Computed values

HSE12 run on HgCd3STe3 (P3m1), in the HgZn3STe3 lattice finished: calculated bandgap energy = 1.08 eV
HSE06 run on CdSnTe2 (R-3m), on the lattice of MgSnTe2 finished: DOS within ~0.2 eV of E_F = 0.122 states/eV per atom
r2SCAN run on NaLa2NbO6 (R3) finished: cell parameter a = 5.851 angstrom, unit cell dimension c = 14.26 angstrom, ρ = 5.772 g/cm³, mean nearest-neighbour (NN) spacing = 2.097 angstrom, La–neighbour distance averaged over the 6 closest atoms = 2.476 angstrom
r2SCAN run on YAu3P (P4mm) finished: calculated bandgap energy = 0.00 eV
r²SCAN+D3(BJ) run on SnAs2O6F2 (P-3m1) (remark: doubtful) finished: hole effective mass (harmonic mean over directions) = 1.930 mₑ
rMS-RPBEl run on Ta2HfMoP4 (Pmm2) finished: DOS within ~0.2 eV of E_F = 0.224 states/eV per atom
GW (G0W0 from r²SCAN) run on wurtzite InP (P63mc), -1.5% biaxial strain in the (10-10) plane finished: calculated lowest direct band-gap energy E_dir = 1.522 eV; vs measured: InP (P63mc): band gap = 1.42 eV (nanostructure, 300 K, photoluminescence)
HSE06 run on ZnInGaTe4 (I-4) finished: average electron effective mass = 0.13 mₑ
r²SCAN+SOC run on Ti6Cd2Cu (Fmmm), uniaxial [010] strain of +2.25% finished: mean atomic volume = 17.2 Å3/atom
TM run on Ti5Si (R32) finished: E_form = -0.34 eV atom⁻¹
TM run on RbCsIn2Se4 (P-6m2), on the lattice of RbCsSc2Se4 finished: calculated bandgap energy = 1.57 eV
r2SCAN run on LaPdGa (C2/m) finished: DOS within ~0.2 eV of E_F = 0.621 states/eV per atom, free-carrier plasma energy averaged over all directions = 3.739 eV, direction-averaged ρλ = 16.45 10⁻¹⁶ Ω m²